TASK run on MgCN2 in P6_3/mmc finished: computed VBM–CBM gap = 5.08 eV
LDA run on Cd2SnHgS2Te2 in Cm finished: computed VBM–CBM gap = 0.00 eV
CAM-B3LYP+SOC run on LaBiAl2O6 in R3, +1% biaxial strain in the (0001) plane finished: computed VBM–CBM gap = 6.79 eV
r²SCAN run on YGaAl2N4 in Cm, on the lattice of ScGaAl2N4 finished: computed VBM–CBM gap = 2.96 eV
HSE run on InGaZnO4 in R3m, +1% biaxial strain in the (10-10) plane, other dimensions held finished: computed VBM–CBM gap = 2.83 eV; vs experiment: unstrained InGaZnO4 (R-3m): band gap 3.27 eV (powder, optical gap)
GW (G₀W₀@HSE06) run on NaK3TiS4 in P-43m finished: computed VBM–CBM gap = 4.00 eV
RS-DDH run on Cs2Rb2BeAsP in R3m finished: computed VBM–CBM gap = 2.02 eV
HSE12 run on Sn3GeS2Se6 in P3m1 finished: computed VBM–CBM gap = 0.85 eV
GGA-PBEsol run on Zn3CdSSeTe2 in Cm finished: computed VBM–CBM gap = 0.71 eV
HSE run on ordered GaP0.5As0.5 in P3m1, +2.25% shear strain between [11-20] and [1-100] finished: computed VBM–CBM gap = 1.50 eV; vs experiment: unstrained GaP0.5As0.5 (alloy, F-43m): band gap 2.0 eV (300 K)
HSE run on Ag2SnSb in Fm-3m finished: computed VBM–CBM gap = 0.00 eV
TASK run on SiSe2 in Ibam, at 2 GPa finished: computed VBM–CBM gap = 2.69 eV; vs experiment: SiSe2 (phase not stated) at ambient pressure: band gap 2.4 eV
HSE run on BeInAlTeSe3 in P1, at 1.5 GPa finished: computed VBM–CBM gap = 2.21 eV
HSE run on LaLuAg2Cu2Zn6 in Imm2, +0.8% biaxial strain in the (010) plane finished: computed VBM–CBM gap = 0.00 eV
r²SCAN0 run on SrHfV2O8 in C2/m, +0.75% uniaxial strain along [001] finished: computed VBM–CBM gap = 5.63 eV
MVS run on MgCdZnTe3 in P2 finished: computed VBM–CBM gap = 2.18 eV
HSE run on MnFe2In in Fm-3m (remark: not the ground state) finished: computed VBM–CBM gap = 0.00 eV
optB88-vdW run on MgCd2Zn4O7 in Cm, -0.5% biaxial strain in the (001) plane finished: computed VBM–CBM gap = 0.82 eV
HSE run on ZnSn3 in I4/mmm (remark: doubtful: it relaxed to a cell whose proportions differ from the given one's by over 8%) finished: computed VBM–CBM gap = 0.00 eV
HSE run on LiTlZrF6 in P312, +1.5% biaxial strain in the (0001) plane finished: computed VBM–CBM gap = 6.78 eV
GGA-PBEsol run on Ce4Mn4Si3Ge in I4mm finished: computed VBM–CBM gap = 0.00 eV
HSE run on BaSrC2O6 in Pm finished: computed VBM–CBM gap = 6.38 eV
BEEF-vdW run on NaLi2AgSr2S4 in Cm finished: computed VBM–CBM gap = 2.40 eV
LDA run on CrCo4 in I4/m (remark: doubtful) finished: computed VBM–CBM gap = 0.00 eV
HSE run on Hf2Si in I4/mcm, +2% uniaxial strain along [110] finished: computed VBM–CBM gap = 0.00 eV
HSE run on InGaSSe2 in Cc, -1% biaxial strain in the (010) plane finished: computed VBM–CBM gap = 2.11 eV
r²SCAN run on Rh6AsP3 in Fmm2 finished: computed VBM–CBM gap = 0.00 eV
SOGGA run on zinc-blende BP in F-43m, -3.6% biaxial strain in the (111) plane finished: computed VBM–CBM gap = 0.56 eV; vs experiment: unstrained BP (adamantine, F-43m): band gap 2.0 eV (300 K)
HSE run on Cu3Al5 in Amm2 finished: computed VBM–CBM gap = 0.00 eV
HSE run on CdZnPb2SbP3 in P1, at 8 GPa finished: computed VBM–CBM gap = 0.36 eV
B3LYP run on WRe2S2Se4 in Cm finished: computed VBM–CBM gap = 1.10 eV
HSE run on La2SeO5 in Aem2, at 2 GPa finished: computed VBM–CBM gap = 4.77 eV